Computed values

GaAlS₃ (R3̄) / DFT-LDA / compression modulus 103 GPa
CrTiZrN₃ (Imm2), +2% biaxial strain in the (001) plane / SevenNet-0 (machine-learned potential) / strain energy Es 9.276 meV atom⁻¹ / mean in-plane normal stress in the tension-positive convention 7.185 GPa
Co4Ni3Al7 (P3m1) / SevenNet-l3i5 (machine-learned potential) / average volume per atom 13 Å³/atom
BaMn2P2 (P-3m1) / SevenNet-l3i5 (machine-learned potential) / average volume per atom 20 Å³/atom [measured: BaMn2P2 (I4/mmm): volume = 21.29 Å³/atom (diffraction)]
Rh2CuAl5 (Pm) / GGA-PBEsol / theoretical density 6.009 g/cm3 / mean nearest-neighbor separation 2.550 Å / unit-cell parameter a 4.416 Å / lattice parameter b 2.906 Å / c 8.914 Å / angle β between the conventional lattice vectors a and c 102.5 °
IrCo (R3̄m) / GGA-PBEsol (remark: not the ground state) / DOS within ~0.2 eV of EF 1.313 states/eV per atom / avg. Fermi velocity vF 4.145 10⁵ m/s / spin polarization near the Fermi level -13.83 % / largest local spin magnetic moment μ_spin 1.573 Bohr magnetons
C15 ScAl₂ (Fd3̄m) / r2SCAN meta-GGA / min. optical phonon freq. at Γ (imag. as negative) 175.6 cm⁻¹
orthorhombic ZnSiN2 (Pna21) / GGA-PBEsol (remark: doubtful) / direction-averaged hole mass mh (harmonic mean) 1.188 mₑ
LaSnAlTiO₆ (F4̄3m) / r2SCAN meta-GGA / E_form -3.0 eV atom⁻¹
Co₂NiSi₆ (I4/mmm), -2.4% biaxial strain in the (001) plane / GGA-PBE / average volume per atom 13 Å³/atom
wurtzite magnesium telluride (P6₃mc) / GGA-PBE / Voigt–Reuss–Hill shear modulus 11.83 GPa / isotropic Young's modulus in the Voigt–Reuss–Hill (VRH) scheme 32.06 GPa / stiffness matrix element C11 52.16 GPa / stiffness matrix element C12 32.24 GPa / stiffness matrix element C13 25.65 GPa
Ag₂NiSn (P4/nmm), +1% biaxial strain in the (110) plane / GGA-PBEsol (remark: doubtful) / strain energy Es 1.269 meV atom⁻¹
Al10P8SbAs (Pm) / GGA-PBE / average distance from the Al site to its 4 nearest neighbors 2.426 Å
In2As4N3Sb3 (P3m1) / rVV10 / average volume per atom 22 Å³/atom
β-Mg3As2 (P-3m1) / GGA-PBE / stiffness matrix element C33 85.28 GPa / stiffness matrix element C44 18.09 GPa / Poisson's ratio (Hill) 0.355 / vL (polycrystal) 4.561 km s⁻¹ / vt (polycrystal) 2.160 km s⁻¹ / Debye temperature from elastic wave velocities 258.5 K
Sn₆PbSi₃ (Cm) / LAK (remark: doubtful: it includes the strain energy of another functional's geometry) / E_form 0.2 eV atom⁻¹